Calculated properties

BaPbHf2O6 [Pmm2] by HSE06@PBE => computed band gap 4.99 eV
orthorhombic CuBaO<sub>2</sub> [Pmma, No. 51] by DFT-PBEsol (remark: doubtful) => volume 15.4 Å³ per atom
ReCl6 [R-3], at 2 GPa by r²SCAN+rVV10 => change in volume -7.471 %
rhombohedral SnHg<sub>2</sub>NiLi<sub>4</sub> [R3m, No. 160], +1.6% strain applied along the [0001] axis by LAK => computed band gap 0.00 eV
monoclinic TiSiN<sub>2</sub>O [Cc, No. 9] by optB88-vdW (remark: doubtful: it includes the strain energy of another functional's geometry) => formation energy -1.96 eV per atom
monoclinic Sn<sub>3</sub>SrO<sub>4</sub> [Cm, No. 8] by rev-vdW-DF2 => formation energy -1.69 eV per atom
monoclinic HfGa<sub>4</sub>GeSi<sub>2</sub>O<sub>14</sub> [Cm, No. 8] by DFT-r2SCAN (remark: doubtful) => hole mass (harmonic mean over directions) 1.995 m_e
InSb, +0.8% strain applied along the [111] axis by DFT-PBEsol => volume 34.8 Å³ per atom; vs lab value: unstrained InSb (F-43m): volume 33.85 Å³/atom (diffraction)
cubic PdCs<sub>2</sub>I<sub>6</sub> [Fm-3m, No. 225], uniaxial strain ∥ [110]: +2%, transverse dimensions constant by DFT-PBEsol => computed band gap 0.00 eV
orthorhombic ZnGeO<sub>2</sub> [Cmc2<sub>1</sub>, No. 36] by DFT (LDA) => electron effective mass 0.35 electron masses
K2Ag2SeTe [P4mm], +2.4% uniaxial strain along [001], other dimensions held by DFT-PBE => energy relative to the unstrained cell 1.780 meV/atom, uniaxial stress, positive in tension 0.752 GPa
ZrSnSe3Te, sheet, +1.5% biaxial strain in its plane by PBE+SOC => computed band gap 0.00 eV
monoclinic SnSi<sub>3</sub>C<sub>2</sub>Ge<sub>2</sub> [Cm, No. 8], -1% strain applied along the [001] axis by DFT-PBEsol => density of states within about 0.2 eV of the Fermi level 0.095 states/eV per atom, energy relative to the unstrained cell 0.958 meV/atom, uniaxial stress, positive in tension -1.818 GPa
tetragonal Na<sub>2</sub>S [P4<sub>2</sub>/mnm, No. 136] by PBE0@PBE => computed smallest direct gap 3.668 eV
hexagonal TlScS<sub>2</sub> [P6<sub>3</sub>/mmc, No. 194], (10-10) plane strained biaxially by +2%, remaining dimensions unchanged by DFT-r2SCAN => lowest optical phonon at the zone centre (negative if imaginary) 28.85 cm⁻¹, mean electronic relative permittivity 7.684, long-wavelength refractive index (mean over directions) 2.772
trigonal ordered Sc<sub>0.5</sub>Al<sub>0.5</sub>N [P3m1, No. 156], using the GaAlN<sub>2</sub> cell parameters by GW (G₀W₀@PBE) => computed band gap 4.31 eV
t-HfO<sub>2</sub> by DFT-PBE => energy relative to the fluorite structure -36.24 meV/atom
trigonal Al<sub>3</sub>P<sub>2</sub>As [P3m1, No. 156] by GW (G₀W₀@LDA) => computed smallest direct gap 2.982 eV
tetragonal ordered Zr<sub>0.5</sub>Ti<sub>0.5</sub>S<sub>2</sub> [P4/nbm, No. 125] by DFT-PBE (remark: doubtful: the gap is so narrow that the bands may be inverted) => electron effective mass 0.77 electron masses
tetragonal Al<sub>3</sub>Cu<sub>2</sub>Ni [P4/mmm, No. 123] by EAM (force field) (remark: doubtful: it relaxed to a cell whose proportions differ from the given one's by over 8%; without LO-TO splitting) => highest zone-center phonon 281 cm⁻¹
trigonal GaInAgCuO<sub>4</sub> [P3m1, No. 156] by DFT-PBE => formation energy -1.12 eV per atom
orthorhombic TiSi [Cmmm, No. 65] by DFT-PBEsol => volume 14.2 Å³ per atom
tetragonal InLi<sub>5</sub>P [P4/mmm, No. 123] by DFT-PBE => elastic constant C33 33.98 GPa, elastic constant C44 15.73 GPa, Poisson's ratio (Hill average) 0.245, longitudinal speed of sound in a polycrystal 4.569 km/s, transverse speed of sound in a polycrystal 2.656 km/s, elastic Debye temperature 336.4 K
tetragonal NbAs [I4<sub>1</sub>md, No. 109], +1.5% strain applied along the [100] axis by DFT-PBE => lowest optical phonon at the zone centre (negative if imaginary) 142.1 cm⁻¹
cubic Cd<sub>2</sub>Na [Fd-3m, No. 227] by DFT-r2SCAN => lowest optical phonon at the zone centre (negative if imaginary) 50.97 cm⁻¹
tetragonal FeRbF<sub>4</sub> [P4/mmm, No. 123] by DFT-HSE06 => computed band gap 4.77 eV
monoclinic Sn<sub>4</sub>PdAu<sub>3</sub> [P2/m, No. 10] by DFT-PBE => volume 23.0 Å³ per atom
Zn2As2O7 [C2/m] by WC => computed smallest direct gap 2.105 eV
tetragonal Sc<sub>2</sub>ZnSiO<sub>6</sub> [I4/m, No. 87], 2 GPa by DFT (LDA) => lattice constant a 5.094 Å, lattice constant c 7.131 Å, density 5.014 g/cm³, mean distance to the nearest neighbour 1.831 Å, shortest distance from O to its first shell of neighbours 1.693 Å, longest distance from O to its first shell of neighbours 1.872 Å
SrNi2As2 [I4/mmm] by SevenNet-0 (machine-learned potential) => volume 18.0 Å³ per atom
wurtzite HgTe [P63mc], +1.5% biaxial strain in the (11-20) plane by DFT (LDA) => volume 34.1 Å³ per atom; vs lab value: unstrained HgTe (F-43m): volume 33.85 Å³/atom (diffraction)
orthorhombic NbVO<sub>4</sub> [Cmmm, No. 65], -3% strain applied along the [100] axis by CHGNet 0.3.0 (machine-learned potential) => energy relative to the unstrained cell 9.391 meV/atom, uniaxial stress, positive in tension -8.690 GPa